Al2SiO (space group I-42d) was studied in PET-OMAD-S (machine-learned potential), where its mean atomic volume equals 15 Å^3/atom. CdAl (space group P-6m2) (superlattice, 1/1 stacking) was studied in DFT (PBEsol), where its mean atomic volume equals 19 Å^3/atom. Cd6S3SeTe2 (space group P3m1) was studied in Stillinger-Weber (force field), where its mean atomic volume equals 28 Å^3/atom. Within SevenNet-l3i5 (machine-learned potential), CaAuSb (space group P63mc) is found to have a mean atomic volume of 25 Å^3/atom. When CaAuSb (P63/mmc) is measured, the volume is 23.85 Å³/atom (diffraction).